When LuMn4Al8 [I4/mmm] (at 2 GPa) is calculated with DFT-PBE, the DOS near EF (about ±0.4 eV) is 0.646 states/eV per atom.

When Ga3Al3P5As [Pmm2] is calculated with GFN1-xTB (tight binding), the lowest q = 0 optical phonon frequency ν_opt (minus sign if imaginary) is 59.57 cm^-1.

We ran PBE+U on trigonal strontium silver chromium fluoride (SrAgCrF₆) [P3̄1c] and found that its lattice parameter a is 5.817 Å and its c-axis length is 9.968 Å.

When β-N₄Sn₃ [P6₃/m] (-2% biaxial strain in the (0001) plane) is calculated with DFT-r2SCAN (remark: doubtful), the energy difference ΔE with respect to the unstrained lattice is 10.13 meV/atom.

We ran DFT-PBEsol on tetragonal BaBiBrO₂ [I4mm] (-2% uniaxial strain along [110]) and found that its energy difference ΔE with respect to the unstrained lattice is 3.064 meV/atom and its tension-positive uniaxial stress is -2.125 GPa.

We ran PET-OMAD-S (machine-learned potential) on orthorhombic ordered Ga₀.₅In₀.₅P₀.₅Sb₀.₅ [Pmm2] (+2% biaxial strain in the (001) plane) (remark: without LO-TO splitting) and found that its maximum zone-center phonon frequency (no LO-TO splitting) is 291 cm^-1.

We ran revTPSS on rhombohedral ordered Sn₀.₂₅Si₀.₂₅Ge₀.₅ [R3m] (+0.8% uniaxial strain along [0001]) and found that its theoretical energy gap is 0.0 eV.

When monoclinic ordered Hf₀.₁₂₅Ti₀.₈₇₅Si [Pm] (-1% uniaxial strain along [010]) is calculated with DFT-PBEsol, the DOS near EF (about ±0.4 eV) is 0.390 states/eV per atom, the energy difference ΔE with respect to the unstrained lattice is 1.074 meV/atom and the tension-positive uniaxial stress is -2.084 GPa.

We ran PBE+D3(BJ) on WV2ReS8 [P-6m2] (on the lattice of WMo2ReS8) and found that its ⟨dNN⟩ is 2.373 Å and its average V-site bond length (6 nearest neighbors) is 2.348 Å.

We ran DFT-r2SCAN on CuAu-ordered Ga2SbAs [P-4m2] (+2.25% biaxial strain in the (100) plane) and found that its volume per atom is 27 A^3/atom.

We ran PBE+D3(BJ) on trigonal Hf₂S₃Se₃Ti [P3m1] and found that its volume per atom is 22 A^3/atom.

We ran DFT-PBEsol on trigonal ordered AlP₀.₅As₀.₅ [P3m1] (on the lattice of Ga2PAs) and found that its bulk elastic modulus is 84 GPa.

When monoclinic ordered In₀.₅Ga₀.₂₅Al₀.₂₅N [Pm] (+2% uniaxial strain along [001]) is calculated with DFT-PBEsol, the lattice parameter a is 5.451 Å, the length of lattice vector b is 3.309 Å, the c-axis length is 5.883 Å, the mass density is 5.982 g/cm3, the ⟨dNN⟩ is 1.970 Å and the smallest first-neighbour distance of gallium is 1.923 Å.

We ran DFT-PBEsol on orthorhombic iron cobalt boride (FeCoB₂) [Pmn2₁] and found that its lattice parameter a is 2.985 Å, its length of lattice vector b is 5.215 Å, its c-axis length is 3.924 Å, its mass density is 7.415 g/cm3, its ⟨dNN⟩ is 1.952 Å and its smallest first-neighbour distance of iron is 2.106 Å.

When CdHgS2 [R3m] is calculated with WC (remark: without LO-TO splitting), the maximum zone-center phonon frequency (no LO-TO splitting) is 311 cm^-1.

We ran DFT-PBEsol on trigonal intermetallic CoPt₂Ni [P3m1] (-1.5% biaxial strain in the (0001) plane) and found that its DOS near EF (about ±0.2 eV) is 1.165 states/eV per atom, its Fermi velocity averaged over the Fermi surface is 3.271 10⁵ m/s, its spin polarization around the Fermi energy is -66.18 %, its largest local magnetic moment (spin contribution) is 1.911 μB, its energy difference ΔE with respect to the unstrained lattice is 9.468 meV/atom and its average in-plane normal stress (+ tensile, − compressive) is -8.105 GPa.

We ran DFT-r2SCAN on ilmenite CdSnO3 [R-3] and found that its total-energy difference E − E_R3m is -271.1 meV/atom.

We ran DFT-PBE on rhombohedral AsSb₃ [R3̄m] (+1.5% biaxial strain in the (0001) plane) and found that its lowest q = 0 optical phonon frequency ν_opt (minus sign if imaginary) is 42.80 cm^-1.

When orthorhombic strontium gallium selenide (SrGa₂Se₄) [Cccm] (-1.2% biaxial strain in the (010) plane) is calculated with DFT-PBEsol, the CBM effective mass is 0.32 m₀.

We ran DFT-PBEsol on trigonal C₆GeSi₅ [P3m1] and found that its theoretical smallest valence-to-conduction band gap at the same k-point is 3.009 eV.

We ran PBE+D3(BJ) on trigonal Al₅As₃InN₃ [P3m1] (at 4 GPa) and found that its volume change is -4.725 %.

When akimotoite (MgSiO3) [R-3] (+3% biaxial strain in the (0001) plane) is calculated with MACE-MPA-0 (machine-learned potential), the volume per atom is 9 A^3/atom. Experiment gives unstrained MgSiO3 (R-3) a volume of 8.75 Å³/atom (diffraction).

When monoclinic ordered Hf₀.₂₅Ti₀.₇₅O₂ [Cm] (-1.5% biaxial strain in the (100) plane) is calculated with PW91 (remark: doubtful), the hole effective mass (harmonic mean over directions) is 3.402 m₀.

When alpha-Zr [P6₃/mmc] is calculated with DFT-r2SCAN, the C13 is 63.32 GPa, the C33 is 169.5 GPa, the C44 is 33.53 GPa, the isotropic Poisson ratio (VRH) is 0.314, the polycrystalline longitudinal sound velocity is 4.809 km s⁻¹ and the polycrystalline transverse sound velocity is 2.503 km s⁻¹. When it is measured, the C13 is 65.3 GPa (single crystal, 298 K), the C33 is 164.8 GPa (hcp, single crystal, 298 K), the C44 is 33 GPa (hexagonal, single crystal), the Poisson's ratio is 0.34 (polycrystal, crystal bar), the longitudinal speed of sound is 4.698 km/s (polycrystal, ultrasonic interferometry) and the transverse speed of sound is 2250 m/s (hexagonal, 298 K).